Computed values

| compound | symmetry | case | functional | volume [Å³ per atom] | expt. |
|---|---|---|---|---|---|
| β-cristobalite SiO$_{2}$ | I$\bar{4}$2d | 8 GPa | DFT (PBEsol) | 11.7 | SiO2 (P3221) at ambient pressure: volume 12.55 Å³/atom (diffraction) |
| fluorite-type CoSi$_{2}$ | - | -2% [001] uniaxial strain | GFN1-xTB (tight binding) | 13.6 | unstrained CoSi2 (Fm-3m): volume 12.87 Å³/atom (diffraction) |
| Y2C | R-3m | - | PET-OMat-S (machine-learned potential) | 22.9 | volume 22.71 Å³/atom (diffraction) |
| defect chalcopyrite ZnGa$_{2}$Se$_{4}$ | - | - | PET-OMAD-S (machine-learned potential) | 23.5 | - |
| antifluorite Mg$_{2}$Si | - | -2.4% [111] uniaxial strain | rSCAN | 20.7 | unstrained Mg2Si (Fm-3m): volume 21.34 Å³/atom (diffraction) |
| AlB$_{2}$As$_{3}$ | I$\bar{4}$m2 | - | PW91 | 16.9 | - |
| hexagonal close-packed Lu | - | - | r2SCAN meta-GGA | 29.0 | volume 29.69 Å³/atom (diffraction) |
| B$_{2}$NP | P$\bar{4}$m2 | -0.5% [001] uniaxial strain | DFT-LDA | 8.5 | - |
| β-NaN$_{3}$ | - | - | PET-OMat-S (machine-learned potential) | 15.2 | - |
| Ru$_{3}$Ag | P4/mmm | - | DFT (PBE) | 14.7 | - |
| Rb$_{4}$Br$_{3}$Cl | Pm$\bar{3}$m | - | PET-OMAD-S (machine-learned potential) | 38.9 | - |
| LiMgPdSn | F-43m | - | DFT (PBEsol) | 16.6 | volume 16.54 Å³/atom (diffraction) |
| rocksalt HfN | - | biaxially strained by +2.4% in the (110) plane | r2SCAN meta-GGA | 11.9 | unstrained HfN (Fm-3m): volume 11.53 Å³/atom (diffraction) |
| K$_{3}$Li$_{5}$S$_{4}$ | P$\bar{4}$3m | - | DFT (PBEsol) | 22.6 | - |
| fcc Cu | - | - | r2SCAN meta-GGA | 11.4 | volume 11.50 Å³/atom (diffraction) |
| wurtzite AlN | P63mc | -2.25% biaxial strain in the (0001) plane | DFT (PBEsol) | 10.1 | unstrained AlN (P63mc): volume 10.43 Å³/atom (diffraction) |